Simulation summary

## NaNbSiO5 (Pnma)
HSE06 results
calculated smallest valence-to-conduction band separation at the same k-point: 4.96 eV

## rock-salt calcium telluride
HSE06 results
calculated smallest valence-to-conduction band separation at the same k-point: 3.53 eV
calculated E<sub>g</sub>^SOC: 2.03 eV
theoretical density: 4.29 g/cm³
signed distance to the hull of all other phases (positive above): -953 meV/atom
experiment: optical gap 4.1 eV, density 4.33 g/cm³ (B1)

## Tl2Sr2Pb2Mg3Ge4Se16 (I-42d)
HSE06 results
calculated smallest valence-to-conduction band separation at the same k-point: 2.40 eV
theoretical density: 5.32 g/cm³
signed distance to the hull of all other phases (positive above): 14 meV/atom

## Na<sub>2</sub>Si<sub>2</sub>O<sub>5</sub> (sodium disilicate) (P2<sub>1</sub>)
HSE06 results
calculated smallest valence-to-conduction band separation at the same k-point: 6.42 eV

## NaCl-type gallium nitride
r2SCANh results
calculated smallest valence-to-conduction band separation at the same k-point: 4.24 eV
calculated E<sub>g</sub>^SOC: 1.95 eV
theoretical density: 7.49 g/cm³
signed distance to the hull of all other phases (positive above): 477 meV/atom
experiment: GaN (2H, P63mc): band gap 3.39 eV (300 K); GaN (P63mc): density 6.087 g/cm³; GaN (wurtzite): band gap 3.5 eV (direct, T up to about 10 K)

## trirutile-type magnesium bismuthate
HSE06 results
calculated smallest valence-to-conduction band separation at the same k-point: 1.04 eV
calculated E<sub>g</sub>^SOC: 1.09 eV
experiment: band gap 1.66 eV (trirutile, powder, UV-Vis diffuse reflectance), band gap 1.8 eV (powder, optical band gap)

## AlInCs<sub>2</sub>Se<sub>4</sub> (C2/c)
HSE06 results
calculated smallest valence-to-conduction band separation at the same k-point: 2.85 eV

## SnCd<sub>3</sub>Na<sub>2</sub>O<sub>6</sub> (P3<sub>1</sub>12)
r2SCAN results
calculated smallest valence-to-conduction band separation at the same k-point: 1.45 eV